{"formula": "Al₈S₃SeTe₄", "case": "free-standing 2D crystal", "xc": "HSE06@PBE", "calculated maximum gap around the Fermi energy [eV]": 1.912, "calculated energy gap between occupied and unoccupied states [eV]": 1.912}
{"formula": "Ge₂SbScTe₅", "sg": "P3m1", "case": "neutral Ge antisite on the Sb site (Ge_Sb), 36-atom supercell", "xc": "DFT-PBE", "calculated maximum gap around the Fermi energy [eV]": 0.416, "calculated energy gap between occupied and unoccupied states [eV]": 0.000}
{"formula": "HInO2", "sg": "Pmn21", "experimental value": "optical gap = 3.7 eV (at an unstated temperature, by diffuse reflectance, on a powder)", "xc": "HSE06@PBE", "calculated maximum gap around the Fermi energy [eV]": 3.213, "calculated energy gap between occupied and unoccupied states [eV]": 3.213}
{"formula": "Li₂NbO₆Ta", "sg": "R3", "case": "neutral Nb monovacancy (V_Nb), 40-atom supercell", "xc": "HSE03", "calculated maximum gap around the Fermi energy [eV]": 1.526, "calculated energy gap between occupied and unoccupied states [eV]": 0.000, "cell spin magnetic moment [μB]": 5, "largest atomic spin magnetic moment [μB]": 0.914}
{"formula": "CuLi₅Nb₂S₈", "sg": "P1", "case": "closely spaced dopants", "xc": "DFT-HSE06", "calculated maximum gap around the Fermi energy [eV]": 3.180, "calculated energy gap between occupied and unoccupied states [eV]": 3.180}
{"formula": "InAlPAs", "sg": "Pmm2", "case": "Pb substituting for Al, 1 in 8", "xc": "LAK", "calculated maximum gap around the Fermi energy [eV]": 0.884, "calculated energy gap between occupied and unoccupied states [eV]": 0.000}
{"formula": "Cd₂Mn₃O₈", "sg": "P6₃mc", "case": "neutral Cd monovacancy (V_Cd) (6-fold site), 26-atom supercell", "xc": "B3LYP", "calculated maximum gap around the Fermi energy [eV]": 1.512, "calculated energy gap between occupied and unoccupied states [eV]": 0.349, "cell spin magnetic moment [μB]": 16, "largest atomic spin magnetic moment [μB]": 2.938}
{"formula": "MgZn3O4", "sg": "Pm", "experimental value": "Mg0.25Zn0.75O (alloy, wurtzite, P63mc): band gap = 3.8 eV (film, 300 K, optical absorption)", "xc": "PBE0", "calculated maximum gap around the Fermi energy [eV]": 3.645, "calculated energy gap between occupied and unoccupied states [eV]": 3.645}